DFT results

Within MS-PBEl, VPtSe3Te (space group Cm, monoclinic) (remark: doubtful: it includes the strain energy of another functional's geometry) is found to have a formation energy from the elements of -0.5 eV per atom.
CoPdAs (cobalt palladium arsenide) (space group Pnma, orthorhombic) was studied in DFT-LDA, where its formation energy from the elements equals -0.4 eV per atom.
intermetallic RhAgCuAl5 (space group P3m1, trigonal) was studied in r2SCAN meta-GGA, where its formation energy from the elements equals -0.3 eV per atom.
intermetallic MgPb2 (space group Pnma, orthorhombic) was studied in PET-OMat-S (machine-learned potential), where its formation energy from the elements equals 0.0 eV per atom.
Within rev-vdW-DF2, MoSn2S4Se2 (space group C2/m, monoclinic) is found to have a formation energy from the elements of -0.4 eV per atom.
Within DFT (PBEsol), intermetallic Ti4RuRh (space group P4/mmm, tetragonal) is found to have a formation energy from the elements of -0.6 eV per atom.
Sn2CSi5 (space group Cmm2, orthorhombic) was studied in SevenNet-0 (machine-learned potential), where its formation energy from the elements equals 0.3 eV per atom.
Within MS-PBEl, MgSn3C (magnesium tin carbide) (space group Pm-3m, cubic) is found to have a formation energy from the elements of 0.8 eV per atom.
As measured, NiTe2 (P-3m1) has a formation enthalpy of -21 kcal/mol (298 K). nickel ditelluride (space group R-3m, rhombohedral) was studied in r2SCAN meta-GGA (remark: doubtful: it includes the strain energy of another functional's geometry), where its formation energy from the elements equals -0.2 eV per atom.
GeIBr2 (space group C2/m) was studied in rev-vdW-DF2, where its formation energy from the elements equals -0.7 eV per atom.
Within PET-OMat-S (machine-learned potential), intermetallic Ag9InSn2 (space group P-6m2, hexagonal) is found to have a formation energy from the elements of 0.0 eV per atom.
Within DFT (PBEsol), intermetallic Ti3TaCo4Cu4 (space group Pmm2, orthorhombic) is found to have a formation energy from the elements of -0.1 eV per atom.
Within MS2, AlPSe (space group P21/m, monoclinic) (remark: doubtful: it includes the strain energy of another functional's geometry) is found to have a formation energy from the elements of -0.6 eV per atom.
C6H7NTe3 (space group P21/m) was studied in rVV10, where its formation energy from the elements equals 0.2 eV per atom.
ordered Sc2Te0.25Se0.75 (space group I4mm, tetragonal) was studied in MACE-MPA-0 (machine-learned potential), where its formation energy from the elements equals -0.9 eV per atom.
intermetallic Co2Pt2Ni7 (space group C2/m, monoclinic) was studied in r2SCAN meta-GGA (remark: doubtful: it includes the strain energy of another functional's geometry), where its formation energy from the elements equals 0.0 eV per atom.
Cr2TiZr2N5 (chromium titanium zirconium nitride) (space group R3m, rhombohedral) was studied in DFT (PBEsol), where its formation energy from the elements equals -1.4 eV per atom.
Within RPA@r²SCAN, V4SnC2Se (space group P-6m2, hexagonal) is found to have a formation energy from the elements of -0.5 eV per atom.
Within MACE-MPA-0 (machine-learned potential), TmAgTe2 (space group P-421m) is found to have a formation energy from the elements of -0.9 eV per atom.
Within r2SCAN meta-GGA, Co4Si (cobalt silicide) (space group I4/m, tetragonal) (FM state) is found to have a formation energy from the elements of -0.1 eV per atom.
intermetallic PtIn3 (space group I4/mmm, tetragonal) was studied in DFT (PBEsol), where its formation energy from the elements equals 0.0 eV per atom.
Within r²SCAN+rVV10, GePbMg2O4 (space group Pmm2, orthorhombic) is found to have a formation energy from the elements of -1.8 eV per atom.
ordered Hg0.2Mg0.8O (space group I4/mmm, tetragonal) was studied in MACE-MPA-0 (machine-learned potential), where its formation energy from the elements equals -2.2 eV per atom.
tin monocarbide (space group R3m, rhombohedral) was studied in TM (remark: doubtful: it includes the strain energy of another functional's geometry), where its formation energy from the elements equals 0.6 eV per atom.
In experiments on LuGa3 (Pm-3m), the formation enthalpy is -209 kJ/mol (high-temperature direct synthesis calorimetry). L12 LuGa3 was studied in r2SCAN meta-GGA, where its formation energy from the elements equals -0.5 eV per atom.
Within WC, Ba2HfFeO6 (barium hafnium iron oxide) (space group Fm-3m, cubic) (remark: doubtful: it includes the strain energy of another functional's geometry) is found to have a formation energy from the elements of -2.7 eV per atom.
Within DFT (PBEsol), Hf4AlCN4 (space group I4mm, tetragonal) is found to have a formation energy from the elements of -1.6 eV per atom.
Ga6AlP6Sb (space group R3m, rhombohedral) was studied in DFT (PBEsol), where its formation energy from the elements equals -0.3 eV per atom.
Within MACE-MPA-0 (machine-learned potential), Al2Ge2O7 (space group C2/c) is found to have a formation energy from the elements of -2.4 eV per atom.
Mn6Bi2P (space group P-62m) was studied in SCAN+rVV10, where its formation energy from the elements equals 0.0 eV per atom.
Within HSE06 hybrid DFT, V3WSi2C6 (space group P3m1, trigonal) (remark: doubtful: it includes the strain energy of another functional's geometry) is found to have a formation energy from the elements of 0.1 eV per atom.
intermetallic Hf4NiPd7Sn4 (space group P-43m, cubic) was studied in DFT-LDA (remark: doubtful: it includes the strain energy of another functional's geometry), where its formation energy from the elements equals -0.7 eV per atom.